First-principles data

Crystal	Symmetry	Case	Method	Strong-absorption edge at α = 10 × 10⁴ cm⁻¹ [eV]	Reflectance at 589 nm [%]	Refractive index at 589 nm	Imaginary part of the refractive index at 589 nm	Refractive index at 193 nm	Imaginary part of the refractive index at 193 nm	experiment
LiNbO3-type ZnGeO3	R3c	-	DD-RSH-CAM	6.061	9.297	1.877	0.000	2.166	0.212	-
Fr₂TeCl₆	#225	biaxial ε_∥ = +1.6%, (110) plane	CAM-B3LYP	6.350	7.487	1.753	0.000	2.689	0.279	-
CsKGe₂As₂	#156	-	LAK	1.839	33.33	3.534	0.804	1.218	1.955	-
Ra₂LaOsO₆	#225	biaxial ε_∥ = +3%, (001) plane	MS1	2.959	18.19	2.487	0.006	2.659	1.317	-
CsSrBr₃ (cesium strontium bromide)	#127	-	HSE	6.604	6.404	1.678	0.000	2.175	0.112	-
FrKLuAgCl₆	#216	-	r²SCAN	5.019	8.319	1.811	0.000	2.349	0.521	-
Sn4SO7	R3	-	HSE	3.750	16.90	2.380	0.179	2.269	0.979	-
γ-Ge3N4	Fd-3m	-	HSE	5.272	16.46	2.366	0.000	3.006	0.521	refractive index 2.4 (Brillouin scattering combined with laser ultrasonics)